Computed values

orthorhombic AlAs6Ga3In2 [C222]
functional: PET-MAD-S 1.6 (machine-learned potential)
average volume per atom: 24.6 Å3/atom

monoclinic AgSe2Y [C2/m]
functional: PET-OMAD-S (machine-learned potential)
average volume per atom: 25.0 Å3/atom

CuNiO2 [I4122], +3% biaxial strain in the (100) plane
functional: PBEsol
average volume per atom: 10.2 Å3/atom

tetragonal Ge9Pb [I-4m2], +0.5% (100) biaxial strain
functional: r2SCAN
average volume per atom: 24.6 Å3/atom

cubic BiHf [P213]
functional: PET-OMAD-S (machine-learned potential)
average volume per atom: 23.3 Å3/atom

CoTi2O4 [Fd-3m]
functional: r2SCAN
remark: doubtful
average volume per atom: 10.8 Å3/atom

cubic BiTe (bismuth monotelluride) [F-43m]
functional: LDA
average volume per atom: 43.6 Å3/atom
experimental value: BiTe (P-3m1): volume = 33.89 Å³/atom (diffraction)

Xe [P63/mmc]
functional: rVV10
average volume per atom: 54.4 Å3/atom